| formula | space group | case | experiment | theory | calculated band gap E<sub>g</sub> [eV] |
|---|---|---|---|---|---|
| BeHg3S4 | I-42m | - | - | GW (G₀W₀@r²SCAN) | 1.3 |
| Cs2BaMnBr6 | P-3m1 | - | - | HSE | 4.3 |
| CaAgSeBr | R-3m | on the lattice of CaAgSeI | - | DFT-LDA | 1.6 |
| ScInAl2N4 | P2/m | -1% biaxial strain in the (001) plane | - | M06 | 3.8 |
| Co<sub>2</sub>HfSi<sub>2</sub> (cobalt hafnium silicide) | I4/mmm, #139 | +2% (110) biaxial strain | - | HSE | 0.0 |
| monoclinic wolframite scandium niobate | - | - | band gap = 4.8 eV (monoclinic wolframite-type, powder, UV-vis diffuse reflectance) | LAK | 4.1 |
| Ca<sub>2</sub>NF (calcium nitride fluoride) | I4<sub>1</sub>/amd, #141 | - | - | HSE | 2.8 |
| Ti<sub>3</sub>SeS<sub>5</sub> | R3, #146 | same cell size and shape as Zr<sub>3</sub>SeS<sub>5</sub> | - | HSE06+D3(BJ) | 0.9 |
| intermetallic Sr<sub>2</sub>Ag<sub>3</sub>In | Cm, #8 | - | - | HSE12s | 0.0 |
| CdAl<sub>3</sub>N (cadmium aluminum nitride) | Pm-3m, #221 | - | - | HISS | 0.0 |
| Ti<sub>4</sub>O<sub>5</sub> (titanium oxide) | I4/m, #87 | - | - | HISS | 0.0 |
| intermetallic ScIrRhGa | F-43m, #216 | same cell size and shape as ScIrCoGa | - | HSE | 0.0 |